GGA-PBEsol predicts that rhombohedral cesium chromium telluride (CsCrTe₂) (space group R3m) has a unit-cell edge length a of 4.126 Å, a lattice parameter c of 25.30 Å, a mass density of 5.878 g/cm³, an average nearest-neighbour interatomic distance of 2.985 Å, a shortest bond length from Te to its first coordination sphere of 2.750 Å and a maximum first-shell Te–neighbour separation r_max of 2.757 Å.

r2SCAN meta-GGA gives tetragonal Pt-Cu-Zn compound Pt₄CuZn₃ (space group I4/mmm) (+1.5% (110) biaxial strain) a unit-cell edge length a of 4.022 Å, a lattice parameter c of 14.11 Å, a mass density of 15.14 g/cm³, an average nearest-neighbour interatomic distance of 2.672 Å, a shortest bond length from Pt to its first coordination sphere of 2.671 Å and a maximum first-shell Pt–neighbour separation r_max of 2.882 Å.

GGA-PBEsol gives cubic cobalt silicide (Co₃Si) (space group Pm-3m) (moments aligned ferromagnetically) a unit-cell edge length a of 3.437 Å, a mass density of 8.382 g/cm³ and an average nearest-neighbour interatomic distance of 2.430 Å.

HSE06 hybrid DFT gives 1:2 ordered perovskite Ta₂MgBa₃O₉ (6 GPa) a unit-cell edge length a of 5.700 Å, a lattice parameter c of 7.006 Å, a mass density of 7.938 g/cm³, an average nearest-neighbour interatomic distance of 2.140 Å, a shortest bond length from Ba to its first coordination sphere of 2.839 Å and a maximum first-shell Ba–neighbour separation r_max of 2.880 Å. Experimentally, Ta2MgBa3O9 (hexagonal perovskite, B-site ordered, P-3m1) at ambient pressure has a = 5.773, c = 7.094 Å (ceramic, powder XRD). Experimentally, Ta2MgBa3O9 (hexagonal perovskite, P-3m1) at ambient pressure has a density of 7.637 g/cm³ (ceramic, X-ray density).

HSE06 hybrid DFT predicts that tetragonal GaBa₂O₃Br (space group P4/nmm) (3 GPa) has a unit-cell edge length a of 3.995 Å, a lattice parameter c of 15.68 Å, a mass density of 6.268 g/cm³, an average nearest-neighbour interatomic distance of 2.326 Å, a shortest bond length from Ba to its first coordination sphere of 2.645 Å and a maximum first-shell Ba–neighbour separation r_max of 2.836 Å.

r2SCAN meta-GGA predicts that rhombohedral ordered In₀.₅Ga₁.₅NAs (space group R3m) (8 GPa) (remark: doubtful: the cell's symmetry or starting geometry may have kept it from a lower structure) has a unit-cell edge length a of 3.547 Å, a lattice parameter c of 36.55 Å, a mass density of 6.279 g/cm³, an average nearest-neighbour interatomic distance of 2.136 Å, a shortest bond length from In to its first coordination sphere of 2.114 Å and a maximum first-shell In–neighbour separation r_max of 2.114 Å.

r2SCAN meta-GGA predicts that rhombohedral yttrium scandium indium nitride (YSc₂In₂N₅) (space group R3m) (uniaxial strain ε = +1% along [0001]) has a unit-cell edge length a of 3.294 Å, a lattice parameter c of 40.39 Å, a mass density of 6.279 g/cm³, an average nearest-neighbour interatomic distance of 2.314 Å, a shortest bond length from In to its first coordination sphere of 2.331 Å and a maximum first-shell In–neighbour separation r_max of 2.351 Å.

r2SCAN meta-GGA predicts that rhombohedral Sc-Rh-Au-Ga compound Sc₄RhAu₂Ga (space group R-3m) (1.5 GPa) has a unit-cell edge length a of 4.712 Å, a lattice parameter c of 22.97 Å, a mass density of 8.418 g/cm³, an average nearest-neighbour interatomic distance of 2.818 Å, a shortest bond length from Au to its first coordination sphere of 2.815 Å and a maximum first-shell Au–neighbour separation r_max of 3.398 Å.

GGA-PBEsol predicts that triclinic ordered InSn₀.₅Ge₀.₅Te₂ (space group P-1) (P2/m atomic arrangement) has a unit-cell edge length a of 4.338 Å, a lattice constant b of 7.494 Å, a lattice parameter c of 7.523 Å, a mass density of 6.703 g/cm³ and an average nearest-neighbour interatomic distance of 3.029 Å.

r²SCAN+rVV10 gives rhombohedral lead bismuth sulfide (PbBi₂S₄) (space group R-3m) a unit-cell edge length a of 4.064 Å, a lattice parameter c of 38.42 Å, a mass density of 6.830 g/cm³, an average nearest-neighbour interatomic distance of 2.823 Å, a shortest bond length from S to its first coordination sphere of 2.731 Å and a maximum first-shell S–neighbour separation r_max of 2.989 Å. As measured, PbBi2S4 (galenabismuthite, Pnma) has a density of 7.04 g/cm³ (298 K, specific gravity).

HSE06 hybrid DFT gives monoclinic ordered Hf₀.₅Ti₀.₅SnS₄ (space group C2/m) (+2.4% (001) biaxial strain) a unit-cell edge length a of 12.74 Å, a lattice constant b of 7.499 Å, a lattice parameter c of 7.123 Å, a mass density of 4.253 g/cm³, an average nearest-neighbour interatomic distance of 2.500 Å and a shortest bond length from Ti to its first coordination sphere of 2.445 Å.

r2SCAN meta-GGA gives orthorhombic lead tin selenide (PbSn₂Se₃) (space group Immm) a unit-cell edge length a of 4.289 Å, a lattice constant b of 6.072 Å, a lattice parameter c of 12.88 Å, a mass density of 6.745 g/cm³, an average nearest-neighbour interatomic distance of 3.008 Å and a shortest bond length from Se to its first coordination sphere of 2.996 Å.

r2SCAN meta-GGA gives orthorhombic titanium silicide (TiSi) (space group Cmmm) a unit-cell edge length a of 3.636 Å, a lattice constant b of 4.179 Å, a lattice parameter c of 3.798 Å, a mass density of 4.370 g/cm³ and an average nearest-neighbour interatomic distance of 2.629 Å. Experiment gives TiSi (FeB type, Pnma) a density of 4.34 g/cm³.

r²SCAN+D3(BJ) gives monoclinic ordered PtSSe₀.₅Te₀.₅ (space group P2₁/m) (0.5 GPa) a unit-cell edge length a of 5.219 Å, a lattice constant b of 3.714 Å, a lattice parameter c of 12.84 Å, a mass density of 8.820 g/cm³, an average nearest-neighbour interatomic distance of 2.455 Å and a shortest bond length from Te to its first coordination sphere of 2.620 Å.

GGA-PBEsol predicts that tetragonal Ni-Zn compound Ni₈Zn (space group I4/mmm) (uniaxial strain ε = -2% along [110]) has a unit-cell edge length a of 7.352 Å, a lattice parameter c of 3.514 Å, a mass density of 9.357 g/cm³, an average nearest-neighbour interatomic distance of 2.427 Å, a shortest bond length from Ni to its first coordination sphere of 2.420 Å and a maximum first-shell Ni–neighbour separation r_max of 2.503 Å.

r²SCAN+D3(BJ) gives ZrMo2O8 (space group P-3m1) a unit-cell edge length a of 5.909 Å, a mass density of 3.964 g/cm³ and an average nearest-neighbour interatomic distance of 1.784 Å. Measurements on ZrMo2O8 (phase not stated) find a density of 3.9 g/cm³.

r2SCAN meta-GGA gives tetragonal Hf-Mn-Pd compound Hf₃Mn₂Pd (space group P4/mmm) (-2% (110) biaxial strain) a unit-cell edge length a of 3.187 Å, a lattice parameter c of 9.407 Å, a mass density of 13.07 g/cm³, an average nearest-neighbour interatomic distance of 2.664 Å, a shortest bond length from Hf to its first coordination sphere of 2.615 Å and a maximum first-shell Hf–neighbour separation r_max of 3.187 Å.

HSE06 hybrid DFT predicts that triclinic Ga₃In₃NP₄As (space group P1) (+1.5% (010) biaxial strain) has a unit-cell edge length a of 6.850 Å, a lattice constant b of 6.779 Å, a lattice parameter c of 7.642 Å, a mass density of 4.862 g/cm³, an average nearest-neighbour interatomic distance of 2.266 Å and a shortest bond length from Ga to its first coordination sphere of 1.976 Å.

GGA-PBEsol predicts that SnHg3S4 (space group Fmm2) has a unit-cell edge length a of 8.515 Å, a lattice constant b of 8.515 Å, a lattice parameter c of 12.00 Å, a mass density of 6.481 g/cm³ and an average nearest-neighbour interatomic distance of 2.582 Å.

HSE06 hybrid DFT predicts that ZnK2CdF6 (space group P4/mmm) (at 3 GPa) has a unit-cell edge length a of 4.238 Å, a lattice parameter c of 8.349 Å, a mass density of 4.098 g/cm³, an average nearest-neighbour interatomic distance of 2.218 Å and a mean distance d_avg of the 12 nearest atoms from the K site of 2.983 Å.

r2SCAN meta-GGA gives ZrNiGe (space group Pnma) (+2% uniaxial strain along [100]) a unit-cell edge length a of 6.691 Å, a lattice constant b of 3.856 Å, a lattice parameter c of 7.300 Å, a mass density of 7.849 g/cm³, an average nearest-neighbour interatomic distance of 2.522 Å and a shortest bond length from Ni to its first coordination sphere of 2.401 Å. When ZrNiGe (Pnma) is measured, a = 6.553, b = 3.883, c = 7.36 Å (quoted from experiment, on the paper's own axes).

r2SCAN meta-GGA gives orthorhombic Ca-Y-Ag-Ga compound CaYAg₂Ga₄ (space group Amm2) a unit-cell edge length a of 6.632 Å, a lattice constant b of 4.554 Å, a lattice parameter c of 10.37 Å, a mass density of 6.612 g/cm³, an average nearest-neighbour interatomic distance of 2.733 Å and a shortest bond length from Y to its first coordination sphere of 3.049 Å.

r2SCAN meta-GGA gives rhombohedral Ba-Ag-Au-Bi compound Ba₄AgAu₂Bi (space group R-3m) a unit-cell edge length a of 5.680 Å, a lattice parameter c of 30.52 Å, a mass density of 7.360 g/cm³ and an average nearest-neighbour interatomic distance of 3.429 Å.

r2SCAN meta-GGA gives monoclinic Ni₃ZrGe₂Si₂ (space group Pm) a unit-cell edge length a of 5.061 Å, a lattice constant b of 3.780 Å, a lattice parameter c of 6.117 Å, a mass density of 6.802 g/cm³, an average nearest-neighbour interatomic distance of 2.359 Å and a conventional unit-cell parameter β of 102.0 degrees.